First-principles data

Experimentally, BaSi2 (orthorhombic, Pnma) has a highest zone-centre phonon of 486 cm⁻¹ (film, Raman microscopy). At the r2SCAN level, EuGe2-type barium disilicide (-3% biaxial strain in the (0001) plane) (remark: without LO-TO splitting) shows a highest zone-center phonon frequency of 452 cm-1.

At the PBE level, PbGeCO6 (P2) (at 2.5 GPa) shows a volume of 13.7 Å³/atom.

Experiment gives unstrained Sc2Se3 (Fddd) a band gap of 2.13 eV. According to BLYP, scandium(III) selenide (Sc2Se3) (Pnma) (+2% biaxial strain in the (100) plane) has a calculated smallest direct gap of 0.390 eV.

In the lab, K2PtBr6 (Fm-3m) shows a volume of 30.80 Å³/atom (diffraction). At the PBE level, cubic potassium bromoplatinate (Fm-3m) shows a volume of 32.6 Å³/atom.